First-principles data

Au$_6$Cd$_9$CoPd$_2$ (No. 12), double counting: fixed, bands: r2scan, kelvin: 600 by r²SCAN+DMFT at 600 K with a fixed double counting, paramagnetic -> DMFT spectral gap in the paramagnetic state 0.0 eV, maximum persistent local magnetic moment along one axis in the paramagnetic state (DMFT) 0.70 μB, largest equal-time local moment along one axis in DMFT 1.32 μB
F$_2$Ru$_3$S$_5$ (No. 4) by r²SCAN+rVV10 -> density ρ 5.72 g/cc, decomposition energy (negative if stable) 27 meV atom⁻¹, cohesive energy per atom 4.74 eV atom⁻¹, density of states at the Fermi level 0.08 per eV per atom
Cd$_4$S$_2$SeTe (No. 121) by r²SCAN+rVV10 -> density ρ 5.33 g/cc, decomposition energy (negative if stable) 24 meV atom⁻¹, cohesive energy per atom 2.76 eV atom⁻¹
Co$_6$Sb$_7$Sc$_2$V$_5$ (No. 119) by PBEsol (remark: the magnetic order is undecided) -> magnetic moment 0.18 μB per atom
N$_5$NbSrZr$_2$ (No. 62) by r2SCAN -> calculated energy gap 0.94 eV
Fe$_2$Sn$_{13}$ (No. 2) by r2SCAN -> enthalpy of formation 0.20 eV atom⁻¹
O$_2$V(M1) by r²SCAN+rVV10 -> enthalpy of formation -2.68 eV atom⁻¹ [observed: formation enthalpy -718 kJ/mol (monoclinic, 298 K)]
OZr$_3$ (No. 65) by r2SCAN -> average volume per atom 17.8 Å^3/atom [observed: OZr3 (R-3c): volume 17.83 Å³/atom (diffraction)]
RhPtZn2 (Fm-3m) by r2SCAN -> magnetic moment 0.00 μB per atom
N$_{10}$O$_2$TiW$_6$ (No. 12) by HSE06 -> enthalpy of formation -0.74 eV atom⁻¹
BiCrTi$_5$V (No. 123) by r2SCAN -> shear modulus G 28 GPa, Young's modulus 76 GPa
Ag$_2$Ge$_3$Ti$_3$ (No. 1) by r2SCAN -> density ρ 7.13 g/cc, decomposition energy (negative if stable) 62 meV atom⁻¹, cohesive energy per atom 4.36 eV atom⁻¹, density of states at the Fermi level 0.44 per eV per atom
P$_2$Se$_6$Sr (No. 12) by r2SCAN -> density ρ 3.82 g/cc, decomposition energy (negative if stable) 117 meV atom⁻¹, cohesive energy per atom 3.18 eV atom⁻¹
Au$_2$Cu$_2$O$_5$ (No. 88) by r²SCAN+U -> magnetic moment 0.22 μB per atom
CrNi$_2$S$_4$ (No. 74) by r2SCAN -> average volume per atom 15.9 Å^3/atom
Mg2W3O8 (P63mc) by r²SCANh -> enthalpy of formation -2.41 eV atom⁻¹